formula  space group  system  theory  remark  result  lab value
cadmium monoxide  F$\bar{4}$3m  -  CHGNet 0.3.0 (machine-learned potential)  -  average volume per atom 17.1 Å³ per atom  CdO (Fm-3m): volume 12.94 Å³/atom (diffraction)
tetragonal magnesium difluoride  -  -  PBE+D3  -  average volume per atom 11.2 Å³ per atom  volume 10.87 Å³/atom (diffraction)
ordered CdS$_{0.25}$Se$_{0.5}$Te$_{0.25}$  P3m1  +0.5% biaxial strain in the (0001) plane  GGA-PBE  -  average volume per atom 30.3 Å³ per atom  -
ordered In$_{0.25}$Sc$_{0.5}$Ga$_{0.25}$N  I$\bar{4}$m2  +3% shear strain between [100] and [001]  GGA-PBE  doubtful  orientationally averaged effective hole mass (harmonic average) 0.766 m_e  -
TaW$_6$  I4/mmm  -  rVV10  doubtful: it includes the strain energy of another functional's geometry  formation energy -0.06 eV/atom  -
rock-salt TiN  Fm-3m  +3% biaxial strain in the (001) plane  GGA-PBE  -  density of states within about 0.2 eV of the Fermi energy 0.457 states/eV per atom; ⟨v$_F$⟩ 6.624 10⁵ m/s; E$_{strained}$ − E$_{unstrained}$ 31.76 meV atom⁻¹; ⟨σ$_∥$⟩ (tension positive) 16.16 GPa  -
Sc$_2$Ru$_3$Ni$_3$C$_2$  P$\bar{4}$m2  -  MACE-MPA-0 (machine-learned potential)  -  average volume per atom 12.6 Å³ per atom  -
La$_2$RuAlO$_6$  P4/mmm  -  RPBE  doubtful  total magnetic moment per atom 0.07 μB/atom  -
fluorite-type cobalt disilicide  -  -  r²SCAN  -  average volume per atom 12.6 Å³ per atom  volume 12.87 Å³/atom (diffraction)
ZnMg2SnO5  P3m1  -  DFT-LDA  doubtful: it includes the strain energy of another functional's geometry  formation energy -2.24 eV/atom  -
NiFe  R-3m  -0.8% biaxial strain in the (0001) plane  GGA-PBE  -  total magnetic moment per atom 1.59 μB/atom  unstrained Fe0.5Ni0.5 (alloy, Fm-3m): saturation moment per atom 1.65 μB (magnetisation)
NbWMo$_2$Se$_8$  P$\bar{6}$m2  -0.75% uniaxial strain along [1-100]  GFN1-xTB (tight binding)  doubtful: it relaxed to a cell whose proportions differ from the given one's by over 8%  calculated VBM–CBM gap 0.00 eV  -
HfPt$_2$NiSi$_4$  Pm  -  PET-OMat-S (machine-learned potential)  -  lowest zone-center optical phonon frequency (negative if imaginary) 75.45 cm⁻¹  -
Li$_4$CuFeO$_4$  P2/m  -  GGA-PBE  -  formation energy -1.44 eV/atom  -
TiSi3C4  P3m1  -  PET-OMat-S (machine-learned potential)  -  formation energy -0.17 eV/atom  -
ordered Cd$_{0.5}$Zn$_{0.5}$Sc$_2$O$_4$  F$\bar{4}$3m  -  MACE-MPA-0 (machine-learned potential)  -  incompressibility 144 GPa  -
HfRhGe  P$\bar{6}$2m  -3% biaxial strain in the (0001) plane  r²SCAN  doubtful  E$_{strained}$ − E$_{unstrained}$ 26.69 meV atom⁻¹  -
ordered Ge$_{0.25}$Si$_{0.75}$  P3m1  +1.6% uniaxial strain along [0001]  Tersoff (force field)  -  average volume per atom 20.8 Å³ per atom  -
HfSn$_2$GeO$_8$  P2/m  on the lattice of HfTi2GeO8  LDA+U  -  calculated smallest direct gap 1.819 eV  -
In4PAs2Sb  Cm  -1.5% biaxial strain in the (001) plane  LAK  -  calculated VBM–CBM gap 0.32 eV  -
YScAlN$_3$  P3m1  -  B3LYP  -  calculated smallest direct gap 3.037 eV  -
Al$_3$P$_2$As  P3m1  +1.5% uniaxial strain along [1-100], other dimensions held  GGA-PBE  -  average nearest-neighbor distance 2.414 angstrom; shortest As–neighbor distance in the first coordination shell 2.449 angstrom; longest As–X distance (X = first-shell neighbor) 2.491 angstrom  -
lithium iron arsenide  P4/nmm  on the lattice of LiFeP  r²SCAN  -  total magnetic moment per atom 0.80 μB/atom  -
WMoTe4  P-6m2  +2% biaxial strain in the (0001) plane  DFT-LDA  -  orientationally averaged effective hole mass (harmonic average) 1.197 m_e  -